* Ni2FeGeO6 (space group P1): r2SCAN+U and HSE06 εs 14
* TbGa6 (space group #125): r2SCAN (remark: has imaginary modes; without LO-TO splitting) highest Γ-point phonon frequency 266 cm-1
* Ba2ZnRhO6 (space group #225): r2SCAN ⟨ωph⟩ 278 cm-1, Debye temperature from the mean phonon frequency 534 K, largest frequency gap in the phonon band structure 43 cm-1, zero-point energy 51.7 meV/atom, isochoric specific heat capacity (298 K) 0.388 J/(g K)
* SrAu2Ga2 (space group #129): PBEsol+SOC intrinsic resistivity at 300 K 35 micro-ohm cm
* PdSi3P4 (space group #121): r2SCAN (remark: signs depend on the cell's orientation) piezoelectric modulus d14 9.6 pC/N, piezoelectric modulus d36 11.3 pC/N
* C8H22Al2F2N2O8P2 (space group P-1): r2SCAN+rVV10 and r2SCAN electron Fröhlich parameter αe 3.58, electron polaron binding energy 173 meV, electron polaron effective mass 2.5 m0, valence-band Fröhlich constant 11.5, effective longitudinal optical phonon frequency 46 meV
* MgHg2CdS4 (space group #121): HSE06 ion-clamped dielectric constant 5.72, RI 2.39, linear birefringence 0.041, sub-bandgap reflectance 0.168, electronic polarisability 28.7 Å³ per formula unit
* K2NiF4-type Ca2SiO4 (space group I4/mmm), holes: HSE06+SOC Seebeck coefficient α for a doping density of 1e+18/cm³ at room temperature 631 uV/K, Seebeck coefficient α for a doping density of 1e+19/cm³ at room temperature 434 uV/K, Seebeck coefficient α for a doping density of 1e+20/cm³ at room temperature 242 uV/K, Seebeck coefficient α for a doping density of 1e+21/cm³ at room temperature 90 uV/K
* PbGe(PO4)2 (space group #15), n-type conduction: r2SCAN+SOC Seebeck coefficient α for a doping density of 1e+18/cm³ at 600 K -583 uV/K, Seebeck coefficient α for a doping density of 1e+19/cm³ at 600 K -386 uV/K, Seebeck coefficient α for a doping density of 1e+20/cm³ at 600 K -200 uV/K, Seebeck coefficient α for a doping density of 1e+21/cm³ at 600 K -65 uV/K
* MnO2 (space group Fd-3m): r2SCAN+U (remark: without LO-TO splitting) highest Γ-point phonon frequency 645 cm-1 [experiment: highest zone-centre phonon 640 cm⁻¹ (lambda, delithiated spinel, powder, ex situ Raman mapping)]
* Ca4GaNbO8 (space group #14): r2SCAN (remark: has imaginary modes; without LO-TO splitting) highest Γ-point phonon frequency 816 cm-1
* PbS (space group Cmcm): r2SCAN+rVV10 and r2SCAN wavenumber of the most intense Raman band 218 cm-1, percent area of the most intense Raman band 79, absolute Raman efficiency of the dominant peak 22000 ×10⁻⁹ per cm per sr, sum of the scattering efficiencies of all Raman lines 28000 ×10⁻⁹ per cm per sr, mean ε∞ 12.09 [experiment: PbS (NaCl type, Fm-3m): electronic permittivity 17.2 (300 K)]